Computed values

crystal  symmetry  theory  magnetic moment per atom [μ_B/atom]  experiment
CdI2-type FeBr2  P-3m1  DFT (LDA)  1.33  saturation moment per atom 1.416 μB (in a saturating field, 4.2 K, magnetization above the metamagnetic transition at 3.15 T)